crystal & space group & system & functional & result & observed \\
\hline
orthorhombic Ta2O5 & Pmm2, no. 25 & - & PBE & length of lattice vector a 3.866 Å; unit cell dimension b 7.416 Å; c lattice constant 6.231 Å; density 8.216 g/cm^3; average nearest-neighbor distance ⟨d_NN⟩ 1.949 Å; shortest center-to-vertex distance in the O coordination polyhedron 1.929 Å & Ta2O5 (orthorhombic): density 8 g/cm³ \\
B2 AlIr & Pm-3m, no. 221 & - & PBEsol & length of lattice vector a 2.991 Å; density 13.61 g/cm^3; average nearest-neighbor distance ⟨d_NN⟩ 2.590 Å & a = 2.977 Å (B2), density 13.709 g/cm³ (X-ray) \\
monoclinic TaHfSi2O8 & C2/m, no. 12 & ε_biax = -0.75% in the (100) plane & r²SCAN+D3(BJ) & length of lattice vector a 14.66 Å; unit cell dimension b 2.883 Å; c lattice constant 6.874 Å; density 6.217 g/cm^3; average nearest-neighbor distance ⟨d_NN⟩ 1.763 Å; shortest center-to-vertex distance in the Ta coordination polyhedron 1.954 Å & - \\
trigonal ordered In0.5Al0.5N & P3m1, no. 156 & at a pressure of 1.5 GPa & PBE & length of lattice vector a 3.325 Å; c lattice constant 5.480 Å; density 5.376 g/cm^3; average nearest-neighbor distance ⟨d_NN⟩ 1.963 Å; shortest center-to-vertex distance in the Al coordination polyhedron 1.875 Å; maximum first-shell bond length around aluminum 1.996 Å & - \\
Sn2PtS3Se3 & Cm & +0.8% biaxial strain in the (001) plane & r²SCAN+rVV10 & length of lattice vector a 19.27 Å; unit cell dimension b 3.732 Å; c lattice constant 5.843 Å; density 6.052 g/cm^3; average nearest-neighbor distance ⟨d_NN⟩ 2.527 Å; shortest center-to-vertex distance in the Se coordination polyhedron 2.518 Å & - \\
orthorhombic Ti2CN & Pmm2, no. 25 & ε_biax = -1.2% in the (100) plane & PBE & length of lattice vector a 2.700 Å; unit cell dimension b 2.942 Å; c lattice constant 5.091 Å; density 5.000 g/cm^3; average nearest-neighbor distance ⟨d_NN⟩ 2.165 Å; shortest center-to-vertex distance in the N coordination polyhedron 2.163 Å & - \\
tetragonal ordered Mg0.25Zn0.75O & I-42m, no. 121 & - & PBE & length of lattice vector a 4.621 Å; c lattice constant 9.240 Å; density 4.789 g/cm^3; average nearest-neighbor distance ⟨d_NN⟩ 1.992 Å; shortest center-to-vertex distance in the O coordination polyhedron 1.983 Å; maximum first-shell bond length around oxygen 2.007 Å & - \\
tetragonal CuSe & P4/nmm, no. 129 & ε_biax = +0.8% in the (001) plane & PBE+D3(BJ) & length of lattice vector a 3.739 Å; c lattice constant 5.202 Å; density 6.509 g/cm^3; average nearest-neighbor distance ⟨d_NN⟩ 2.426 Å; shortest center-to-vertex distance in the Cu coordination polyhedron 2.426 Å; maximum first-shell bond length around copper 2.644 Å & unstrained CuSe (klockmannite, P63/mmc): density 5.99 g/cm³ (natural mineral) \\
V2Ni21B6 & Fm-3m & - & PBE & length of lattice vector a 10.43 Å & a = 10.485 Å (Cr23C6 type (tau)) \\
rhombohedral ordered Ba0.5Sr0.5O & R-3m, no. 166 & ε_biax = -4.5% in the (0001) plane & PBE & length of lattice vector a 3.650 Å; c lattice constant 19.37 Å; density 5.730 g/cm^3; average nearest-neighbor distance ⟨d_NN⟩ 2.622 Å; shortest center-to-vertex distance in the Ba coordination polyhedron 2.722 Å; maximum first-shell bond length around barium 2.722 Å & - \\
hexagonal ZnPbSe2 & P-6m2, no. 187 & at a pressure of 1 GPa & rev-vdW-DF2 & length of lattice vector a 4.023 Å; c lattice constant 16.99 Å; density 6.002 g/cm^3; average nearest-neighbor distance ⟨d_NN⟩ 2.570 Å; shortest center-to-vertex distance in the Pb coordination polyhedron 2.812 Å; maximum first-shell bond length around lead 2.812 Å & - \\
calcite-type SrCO3 & R-3c & +3% uniaxial strain along [1-100] & r²SCAN & length of lattice vector a 5.323 Å; c lattice constant 18.14 Å; density 3.380 g/cm^3; average nearest-neighbor distance ⟨d_NN⟩ 1.539 Å; shortest center-to-vertex distance in the C coordination polyhedron 1.293 Å; maximum first-shell bond length around carbon 1.294 Å & unstrained SrCO3 (strontianite, Pnma): density 3.7 g/cm³ \\
trigonal ordered ZnSe0.5Te0.5 & P3m1, no. 156 & uniaxial strain ∥ [0001]: -3.6% & r²SCAN & length of lattice vector a 4.198 Å; c lattice constant 19.77 Å; density 5.569 g/cm^3; average nearest-neighbor distance ⟨d_NN⟩ 2.493 Å; shortest center-to-vertex distance in the Se coordination polyhedron 2.423 Å; maximum first-shell bond length around selenium 2.514 Å & - \\
SrGd2Pd6P6 & Immm & - & PBE+U & length of lattice vector a 4.169 Å; unit cell dimension b 9.876 Å; c lattice constant 12.59 Å & - \\
tetragonal HfTi2CN2 & I4mm, no. 107 & ε_biax = +2.4% in the (001) plane & PBEsol & length of lattice vector a 3.142 Å; c lattice constant 13.01 Å; density 8.125 g/cm^3; average nearest-neighbor distance ⟨d_NN⟩ 2.104 Å; shortest center-to-vertex distance in the Hf coordination polyhedron 2.204 Å; maximum first-shell bond length around hafnium 2.222 Å & - \\
BaAl2ZrO6 & I-42m & - & PBEsol & length of lattice vector a 5.310 Å; c lattice constant 7.612 Å; density 5.858 g/cm^3; average nearest-neighbor distance ⟨d_NN⟩ 2.019 Å & - \\
tetragonal VTaSe5 & I4mm, no. 107 & at a pressure of 0.5 GPa & PBE & length of lattice vector a 6.653 Å; c lattice constant 11.77 Å; density 3.995 g/cm^3; average nearest-neighbor distance ⟨d_NN⟩ 2.361 Å; shortest center-to-vertex distance in the Se coordination polyhedron 2.322 Å; maximum first-shell bond length around selenium 2.475 Å & - \\
half-Heusler CoTiSb & - & - & PBEsol & length of lattice vector a 5.817 Å; density 7.711 g/cm^3; average nearest-neighbor distance ⟨d_NN⟩ 2.519 Å; shortest center-to-vertex distance in the Ti coordination polyhedron 2.519 Å; maximum first-shell bond length around titanium 2.519 Å & a = 5.882 Å (half-Heusler, MgAgAs type, ceramic, 300 K, X-ray powder diffraction with Ge standard) \\
orthorhombic LaScO3 & Pnma & - & PBEsol & length of lattice vector a 5.764 Å; unit cell dimension b 8.039 Å; c lattice constant 5.639 Å; density 5.894 g/cm^3; average nearest-neighbor distance ⟨d_NN⟩ 2.144 Å; shortest center-to-vertex distance in the La coordination polyhedron 2.367 Å & a = 5.791, b = 8.095, c = 5.68 Å (diffraction, on the paper's own axes), density 5.786 g/cm³ (perovskite, from unit-cell volume) \\
zinc-blende GaSb & F-43m, no. 216 & - & PBEsol & length of lattice vector a 6.112 Å; density 5.571 g/cm^3; average nearest-neighbor distance ⟨d_NN⟩ 2.647 Å; shortest center-to-vertex distance in the Sb coordination polyhedron 2.647 Å; maximum first-shell bond length around antimony 2.647 Å & a = 6.096 Å (zincblende, 298 K), density 5.6 g/cm³ \\
CoNiCu & Imm2 & +3% biaxial strain in the (100) plane & PBEsol & length of lattice vector a 2.415 Å; unit cell dimension b 3.626 Å; c lattice constant 7.635 Å; density 9.000 g/cm^3; average nearest-neighbor distance ⟨d_NN⟩ 2.415 Å; shortest center-to-vertex distance in the Cu coordination polyhedron 2.415 Å & - \\
orthorhombic MnCdGeO4 & Imma, no. 74 & ε_biax = +2.4% in the (001) plane & PBEsol & length of lattice vector a 6.164 Å; unit cell dimension b 6.299 Å; c lattice constant 8.782 Å; density 5.921 g/cm^3; average nearest-neighbor distance ⟨d_NN⟩ 1.986 Å; shortest center-to-vertex distance in the O coordination polyhedron 1.861 Å & - \\
orthorhombic Co5Mn2Ta3B5 & Pmmn, no. 59 & - & PBE & length of lattice vector a 3.242 Å; unit cell dimension b 16.48 Å; c lattice constant 5.724 Å & - \\
trigonal ordered Mg0.25Cd0.5Zn0.25S & P3m1, no. 156 & P3m1 chemical order, 40% hetero-pairs & PBEsol & length of lattice vector a 3.994 Å; c lattice constant 13.14 Å; density 4.049 g/cm^3; average nearest-neighbor distance ⟨d_NN⟩ 2.419 Å & - \\